{"formula": "KAg₂PS₄", "sg": "I-42m", "case": "+3% biaxial strain in the (100) plane", "experimental value": "unstrained KAg2PS4 (I-42m): band gap = 2.92 eV (powder, optical absorption edge)", "xc": "PBEsol", "calculated band gap [eV]": 1.27}
{"formula": "ordered ZrS₀.₂₅Se₁.₇₅", "case": "free-standing 2D crystal", "xc": "PBE", "calculated band gap [eV]": 0.53}
{"formula": "InGaAl₂O₆", "sg": "Cm", "case": "-3% uniaxial strain along [100], other dimensions held", "xc": "HSE06@PBE", "calculated band gap [eV]": 4.02}
{"formula": "sinoite (Si₂N₂O)", "case": "+2% uniaxial strain along [100]", "xc": "HSE06@PBE", "calculated band gap [eV]": 6.20}
{"formula": "BaTiO₃", "sg": "Amm2", "case": "-0.5% biaxial strain in the (001) plane", "experimental value": "unstrained BaTiO3 (tetragonal, P4mm): band gap = 3.3 eV", "xc": "HSE03", "calculated band gap [eV]": 3.52}
{"formula": "Ag₃Cu₄Al₅", "sg": "Cmm2", "case": "at 10 GPa", "xc": "PBEsol", "calculated band gap [eV]": 0.00}
{"formula": "AsNbS₄", "case": "free-standing 2D crystal", "xc": "PBE", "remark": "doubtful: so small a gap may close between the k-points", "calculated band gap [eV]": 0.06}
{"formula": "Sn2SSe", "case": "sheet, on the lattice of Ge2SSe", "xc": "SCAN", "calculated band gap [eV]": 1.21}
{"formula": "MgZn₅O₆", "sg": "Cm", "case": "+0.8% biaxial strain in the (001) plane", "xc": "HSE06@PBE", "calculated band gap [eV]": 2.78}
{"formula": "La7Co3", "sg": "P63mc", "xc": "r2SCAN", "calculated band gap [eV]": 0.00}
{"formula": "ordered Ga₀.₂₅Al₀.₇₅N", "sg": "P-43m", "experimental value": "Ga0.25Al0.75N (alloy, wurtzite, P63mc): band gap = 5.25 eV (film, 300 K, deep-UV photoluminescence)", "xc": "PBE0", "calculated band gap [eV]": 5.38}
{"formula": "Cd₂Hg₂STe₃", "sg": "Pm", "case": "-2.4% biaxial strain in the (100) plane", "xc": "PBEsol", "calculated band gap [eV]": 0.00}